First-principles data

As measured, PdSi (Pnma) at ambient pressure has a volume of 14.65 Å³/atom (diffraction). Calculations on MnP-type PdSi (Pnma) (at 1.5 GPa) with DFT-PBEsol yield a volume of 14.4 Å^3/atom. With EAM (force field), we obtain for Cu3Co (R-3m) an elastic stiffness c44 of 44.61 GPa, a Poisson's ratio (Hill) of 0.324, a polycrystalline longitudinal elastic wave velocity vl of 4.812 km s⁻¹, a transverse wave speed cT in a polycrystalline solid of 2.457 km s⁻¹ and an elastic Debye temperature θD of 361.5 K. In the lab, CuInSe2 (I-42d) shows a = 5.785, c = 11.57 Å (chalcopyrite, 298 K) and a density of 5.77 g/cm³ (chalcopyrite). With DFT-PBE, we obtain for alpha-copper indium selenide a cell parameter a of 5.869 angstrom, a unit cell dimension c of 11.81 angstrom, a density ρ of 5.492 g/cm³ and a nearest-neighbor distance averaged over all atoms of 2.500 angstrom. With rigid-ion Morse (force field), we obtain for GeSnO4 (Pmn21) a volume of 10.6 Å^3/atom.